{"compound": "tetragonal Ca₄As₂Se", "space_group": "I-42d, No. 122", "method": "HSE06", "volume [Å³/atom]": 25.5}
{"compound": "sulvanite-type copper vanadium telluride", "method": "r²SCAN, harmonic", "lowest optical phonon at Γ (negative if imaginary) by r2SCAN [cm⁻¹]": 64, "highest phonon at Γ without the LO shift by r2SCAN [cm⁻¹]": 293, "lowest phonon among the waves that double the cell (negative if imaginary) by r2SCAN [cm⁻¹]": 35, "most imaginary phonon (negative, or 0 if there is none) by r2SCAN [cm⁻¹]": 0, "top of the phonon spectrum by r2SCAN [cm⁻¹]": 301, "mean phonon frequency by r2SCAN [cm⁻¹]": 146}
{"compound": "triclinic Cu₈Sn₃MoS₁₂", "space_group": "P1, No. 1", "method": "B3LYP", "largest atomic moment [μB]": 1.11, "magnetisation [T]": 0.00}
{"compound": "(11-26)-oriented rhombohedral CuUF₆ surface", "space_group": "R-3, No. 148", "method": "r²SCAN+rVV10", "surface energy [J/m2]": 0.36}
{"compound": "monoclinic ThNi₃Si₂", "space_group": "C2/m, No. 12", "method": "r2SCAN", "remark": "the magnetic order is undecided", "largest atomic moment [μB]": 0.26, "magnetisation [T]": 0.00, "size of the spin polarisation at Fermi level [%]": 0.00, "lead of parallel spins over the best other order [meV per magnetic atom]": -3}
{"compound": "rhombohedral CdIn₄Sb₄Se", "space_group": "R3m, No. 160", "system": "P in an interstitial position (Pᵢ)", "method": "r²SCAN+rVV10, against HSE06's band edges", "defect's donor level, below the conduction-band bottom [eV]": 0.31}
{"compound": "Zn2Sn2SbP3", "space_group": "C2", "system": "interstitial F", "method": "the study of a defect in HSE06 (with r²SCAN+rVV10's lattice and size correction)", "defect's donor level by HSE06, below the conduction-band bottom [eV]": 1.04, "defect's acceptor level by HSE06, above the valence-band top [eV]": 0.09, "defect's deepest level by HSE06, from the nearer band edge [eV]": 0.09}
{"compound": "monoclinic Sr₂Zn₂As₃", "space_group": "C2/m, No. 12", "method": "r²SCAN+rVV10", "net magnetic moment [μB/atom]": 0.00}
{"compound": "orthorhombic Ti₃RhN", "space_group": "Cmcm, No. 63", "system": "S in an interstitial position (Sᵢ)", "method": "r2SCAN", "volume that one added S atom takes up [Å³]": 16.9, "change of the cell's net moment with one S atom added [μB]": 0.00}
{"compound": "orthorhombic SrPdIn", "space_group": "Pnma, No. 62", "method": "r2SCAN", "formation energy [eV/atom]": -0.72}
{"compound": "(103)-oriented orthorhombic Pb₂MgO₃ surface", "space_group": "Pnma, No. 62", "method": "r2SCAN", "surface energy [J/m2]": 0.42}
{"compound": "(10-10)-oriented 413 MAX phase AlTi₄N₃ surface", "method": "the study of adsorption in BEEF-vdW (on RPBE's structures)", "spread of the adsorption energy of O over BEEF-vdW's ensemble [eV]": 0.37}
{"compound": "(100)-oriented orthorhombic Y₁₁Ir₄Tl₉ surface", "space_group": "Cmmm, No. 65", "method": "r2SCAN", "work function [eV]": 3.03}
{"compound": "Ruddlesden-Popper Ba₃Zr₂S₇", "space_group": "I4/mmm, No. 139", "method": "HSE06", "computed band gap [eV]": 1.27, "experiment": "Ba3Zr2S7 (P42/mnm): band gap = 1.28 eV (single crystal, 295 K, photoluminescence peak)"}
{"compound": "rhombohedral Li₂Cd₃O₄", "space_group": "R-3m, No. 166", "method": "r2SCAN", "net magnetic moment [μB/atom]": 0.00}
{"compound": "cubic AlTi₇N₈", "space_group": "Fm-3m, No. 225", "method": "r2SCAN", "formation energy [eV/atom]": -1.83}
{"compound": "monoclinic BiHg₄Se₂Cl₅", "space_group": "P2₁/c, No. 14", "method": "r²SCAN+rVV10", "bulk modulus [GPa]": 26}
{"compound": "tetragonal Ni₄Ru₃", "space_group": "I4/mmm, No. 139", "method": "r2SCAN", "remark": "the magnetic order is undecided", "net magnetic moment [μB/atom]": 0.00}
{"compound": "orthorhombic ZrCoGe", "space_group": "Pnma, No. 62", "method": "r2SCAN", "volume that the moments add [%]": 1.73, "magnetic deformation [%]": 0.98}
{"compound": "CaPbAl4O8", "space_group": "Imm2", "system": "(110) surface", "method": "r2SCAN", "surface energy [J/m2]": 1.44}
{"compound": "tetragonal FeIn₈Ga₇Sb₁₆", "space_group": "I-42m, No. 121", "method": "r²SCAN+rVV10", "shear modulus [GPa]": 25, "Young's modulus [GPa]": 65}
{"compound": "FeTiO3", "space_group": "P-1", "method": "r²SCAN+U+rVV10", "volume [Å³/atom]": 10.5, "experiment": "FeTiO3 (R-3): volume = 10.53 Å³/atom (diffraction)"}
{"compound": "tetragonal CdZn₃Se₄", "space_group": "I-42m, No. 121", "method": "r2SCAN", "electronic permittivity by r2SCAN": 6.45}
{"compound": "tetragonal vanadium oxyphosphate (VO(PO₄))", "space_group": "P4/n, No. 85", "method": "r²SCAN+rVV10", "volume [Å³/atom]": 10.9, "experiment": "VO(PO4) (Pnma): volume = 11.87 Å³/atom (diffraction)"}